evGW@r2SCAN run on ordered In0.6Ga0.4P0.4Sb0.6 (C2, monoclinic), under biaxial strain of +1.6% in the (010) plane, other dimensions fixed finished: computed direct band gap = 0.647 eV
GLLB-SC run on F (I4/m, tetragonal), at 2 GPa finished: computed direct band gap = 5.878 eV
evGW0@r2SCAN run on cotunnite HfO2 (Pnma, orthorhombic), under biaxial strain of +2.4% in the (001) plane, other dimensions fixed finished: computed direct band gap = 4.988 eV; vs experiment: unstrained HfO2 (phase not stated): smallest direct gap = 5.9 eV
hybrid DFT (HSE06) run on cubic MgO2, +3% uniaxial deformation along [001] finished: computed direct band gap = 6.546 eV, strain-induced change in total energy = 5.555 meV/atom, uniaxial stress (tension positive) = 6.128 GPa; vs experiment: MgO2 (Pa-3): optical gap = 4.41 eV (nanostructure, UV-Vis absorption)